SiP in I4/m by r²SCAN -> average volume per atom 21.2 Å^3/atom [observed: SiP (Cmc21): volume 20.64 Å³/atom (293 K, diffraction)]
GaSi2PO2N4 in I-42d by r²SCAN -> average volume per atom 11.1 Å^3/atom
Zn2MgO3 in P3m1 by r²SCAN -> average volume per atom 11.8 Å^3/atom
GaInZnCo in P42nm by r²SCAN -> average volume per atom 17.0 Å^3/atom